crystal; space group; case; method; remark; result; experimental value
KUS3; Cmcm; -; r²SCAN; -; "ρ_calc 4.62 g/cm³; energy above the convex hull of competing phases -14 meV atom⁻¹; cohesive energy of the solid 4.68 eV per atom"; -
KBC5; Pmm2; -; HSE06; -; "computed minimum direct band gap 0.32 eV; ρ_calc 2.05 g/cm³; energy above the convex hull of competing phases -3 meV atom⁻¹"; -
KTmS2; R-3m, #166; -; HSE06; 4f levels left out; computed Eg 3.28 eV; -
orthorhombic FeS2; -; -; HSE06; -; lattice thermal conductivity along the most conductive direction at 300 K from the Boltzmann transport equation with HSE06 91.92 W/m-K; -
Zn3HfTi2N6; P31m, #157; -; r2SCANh; -; E_form -1.09 eV per atom; -
Li12Mg3Si4; I-43d; start: r²SCAN; G0W0 from r2SCAN; -; "excited-electron lifetime at 2 eV from one-shot GW 7.1 fs; electron inelastic mean free path λ at 2 eV in the G0W0 approximation 2.4 nm; inelastic lifetime τ of 2 eV holes in the G0W0 approximation 10.0 fs; hot-hole inelastic mean free path λh at 2 eV from one-shot GW 2.4 nm; electron inelastic mean free path λ at 5 eV in the G0W0 approximation 0.7 nm"; -
La3Ge6N11; P4bm, #100; -; r²SCAN; -; E_form -0.70 eV per atom; -
Zr2TiPd; Cmcm, #63; -; r²SCAN; -; cell volume per atom 19.8 Å³/atom; -
Zn4In2As3I5; Amm2, #38; -; r2SCAN+rVV10; -; bulk modulus K 28 GPa; -
GaGe; R-3m, #166; spin-restricted; r²SCAN; -; E_form 0.15 eV per atom; -
W2AsTe4; P-3m1; -; r2SCAN+rVV10; -; "shear modulus G 31 GPa; elastic modulus (E) 72 GPa"; -
NbMoF8; Cmmm, #65; -; r2SCAN+U+rVV10; -; "shear modulus G 41 GPa; elastic modulus (E) 103 GPa"; -
YMnC2; Cmcm, #63; -; r2SCAN, for the best-conducting or the mean polarisation; above a zero of ε1 at 0.44 eV that is too damped to count; first plasmon energy Ep (best-conducting or mean polarisation) 13.99 eV; -
ZnGa3HfN5; R3m, #160; -; r2SCAN+rVV10; -; cell volume per atom 11.6 Å³/atom; -
GeSiBr; P-3m1, #164; -; HSE06; -; computed Eg 1.26 eV; -
HfTiN2; P6_3/mmc, #194; -; r²SCAN; -; "ρ_calc 9.88 g/cm³; energy above the convex hull of competing phases 51 meV atom⁻¹; cohesive energy of the solid 7.03 eV per atom; DOS at the Fermi level 0.03 per eV per atom"; -
HfAl2Ge(112) slab; I4/mmm, #139; -; r²SCAN; -; E_vac − EF 4.31 eV; -
Fe2Pd(013) slab; Immm, #71; -; r²SCAN; -; γ_surf 1.84 J/m^2; -
Li2HgSnTe4; I-42m, #121; -; HSE06+D3; -; net spin moment 0.00 μ_B/atom; -
Ta2Nb4InSb; Pmmm, #47; spin-orbit: if heavy; Eliashberg theory (on r2SCAN's linear response, with PBEsol's spin-orbit correction); -; "Tc (isotropic Migdal–Eliashberg) 15.8 K; superconducting transition temperature from anisotropic Eliashberg theory in r2SCAN, including any correction for spin-orbit coupling 16.6 K; electron-phonon coupling strength 1.53; logarithmic average phonon frequency ω_log in r2SCAN, including any spin-orbit correction 11.8 meV; r2SCAN electronic specific heat coefficient γ, including any spin-orbit correction 56.30 mJ/(mol K²); intrinsic London penetration depth from r²SCAN, with any correction for spin-orbit coupling 96 nm"; -
TiNb2Mo; F-43m, #216; spin-orbit: if heavy; anisotropic Eliashberg theory in r2SCAN; -; superconducting transition temperature from anisotropic Eliashberg theory in r2SCAN, including any correction for spin-orbit coupling 17.7 K; -
Li2AuTaTe4; Pma2, #28; -; r²SCAN; -; E_form -0.62 eV per atom; -
Mg3VS4; Pm-3m, #221; temperature: 300, mass of: V, mass: 24.3; Boltzmann equation in r2SCAN+rVV10, with V's mass set to 24.3; -; "mean phonon Γ/ω at 300 K (r2SCAN BTE, atomic mass of one species altered) 0.90 %; wave-like tunneling fraction of the lattice thermal conductivity at 300 K from the Boltzmann transport equation in r2SCAN with the mass of one element altered 2.00 %; four-phonon contribution to the total scattering rate of heat-carrying phonons at 300 K with one element's mass modified (BTE, r2SCAN) 16.0 %; κ-weighted median phonon MFP at 300 K with mass substitution on one element (Boltzmann transport, r2SCAN meta-GGA) 34.4 nm"; -
KBa3Ca12Nb16O48; Fm-3, #202; -; r²SCAN; -; cell volume per atom 12.6 Å³/atom; -
SnGeTeSe; R3m, #160; -; HSE06; -; computed Eg 0.62 eV; -
Y2GaAl5; P4/mmm, #123; -; PBEsol; -; bulk modulus K 80 GPa; -
monoclinic BaCO3; -; -; HSE06; -; cell volume per atom 15.9 Å³/atom; BaCO3 (Pnma): volume 15.22 Å³/atom (diffraction)
Nb3Se2; I4/mmm; -; vdW-DF-cx; -; cell volume per atom 19.1 Å³/atom; -
CaZr2O5; P2_1/c, #14; -; HSE06; -; net spin moment 0.00 μ_B/atom; -
Mo3Re; Pm-3n, #223; -; r²SCAN; -; "ρ_calc 12.66 g/cm³; energy above the convex hull of competing phases 14 meV atom⁻¹; cohesive energy of the solid 6.10 eV per atom; DOS at the Fermi level 0.74 per eV per atom"; -
RhGa3; Cmcm, #63; -; r²SCAN; -; cell volume per atom 15.6 Å³/atom; RhGa3 (Cmc21): volume 15.56 Å³/atom (diffraction)
KCaCu2Sb2; P-3m1, #164; -; r2SCAN+rVV10; -; "ρ_calc 4.78 g/cm³; energy above the convex hull of competing phases 45 meV atom⁻¹; cohesive energy of the solid 3.37 eV per atom; DOS at the Fermi level 0.21 per eV per atom"; -